We ran DFT-PBE on rock-salt NbC (space group Fm-3m) and found that its atomic volume is 11.2 Å3/atom. In experiments on it, the volume is 11.16 Å³/atom (diffraction). We ran MACE-MPA-0 (machine-learned potential) on GeTeSe4 (space group Cmmm) (remark: without LO-TO splitting) and found that its highest-frequency Γ mode without LO–TO splitting is 164 cm-1.